First-principles data

Calculations on Cu2ZnSiS2Te2 (Fmm2) with r2SCAN meta-GGA yield an atomic volume of 22.0 Å³ per atom. With MACE-MPA-0 (machine-learned potential), we obtain for TaRh5Ga4 (P4/mmm) an atomic volume of 14.4 Å³ per atom. Calculations on TaMo3Se6Te2 (Cm) with r2SCAN+D3(BJ) yield an atomic volume of 22.1 Å³ per atom. With DFT (PBEsol), we obtain for RbWCl6 (R-3m) an atomic volume of 27.6 Å³ per atom. With DFT (PBEsol), we obtain for In3Ga2As2Sb3 (R3m) an atomic volume of 29.6 Å³ per atom. Calculations on La5Nb2O12 (C2/m) with r2SCAN meta-GGA yield an atomic volume of 15.6 Å³ per atom. With r2SCAN meta-GGA, we obtain for LiLuTe2 (R-3m) an atomic volume of 27.9 Å³ per atom. With EAM (force field), we obtain for Fe4PdPt4 (I4/mmm) an atomic volume of 13.0 Å³ per atom. When CuGaSe2 (I-42d) is measured, the volume is 21.76 Å³/atom (293 K, diffraction). Calculations on chalcopyrite copper gallium selenide with HSE06 hybrid DFT yield an atomic volume of 22.1 Å³ per atom. Calculations on MnCo4In3 (C2/m) with DFT (PBEsol) yield an atomic volume of 13.7 Å³ per atom. Measurements on CuInS2 (I-42d) find a volume of 21.20 Å³/atom (diffraction). With DFT (PBEsol), we obtain for chalcopyrite copper indium disulfide an atomic volume of 20.7 Å³ per atom. With r2SCAN+rVV10, we obtain for KHBr2 (P63/mmc) an atomic volume of 35.1 Å³ per atom. Calculations on TiNi5 (F-43m) with OFR2 yield an atomic volume of 11.3 Å³ per atom. Experimentally, Sb2S3 (Pnma) has a volume of 24.37 Å³/atom (diffraction). Calculations on stibnite antimony(III) sulfide with MACE-MPA-0+D3(BJ) (machine-learned potential) yield an atomic volume of 24.0 Å³ per atom. Calculations on ScPd8 (C2/m) with r2SCAN meta-GGA yield an atomic volume of 15.3 Å³ per atom. With r2SCAN meta-GGA, we obtain for TaNbC2 (P4/nmm) an atomic volume of 11.2 Å³ per atom. With PET-MAD-S 1.6 (machine-learned potential), we obtain for Ba2Ru2AsPF2 (Imma) an atomic volume of 20.1 Å³ per atom. With MEAM (force field), we obtain for Pt5Al (C2/m) an atomic volume of 14.8 Å³ per atom. With SevenNet-l3i5 (machine-learned potential), we obtain for Cu2InSn (Pmmn) an atomic volume of 19.3 Å³ per atom. Calculations on MoCo2Pt (I-4m2) with r2SCAN meta-GGA yield an atomic volume of 13.1 Å³ per atom. Calculations on Hf3ZrNi4Au2 (Amm2) with r2SCAN meta-GGA yield an atomic volume of 15.9 Å³ per atom. Calculations on Mn4Co2SiGe (P-4m2) with DFT (PBEsol) yield an atomic volume of 11.0 Å³ per atom. With DFT (PBEsol), we obtain for WTeO6 (R-3) (remark: doubtful: two programs disagree under PBEsol) an atomic volume of 12.3 Å³ per atom. Calculations on ZrNb3Ta2Au4 (Amm2) with r2SCAN meta-GGA yield an atomic volume of 18.1 Å³ per atom.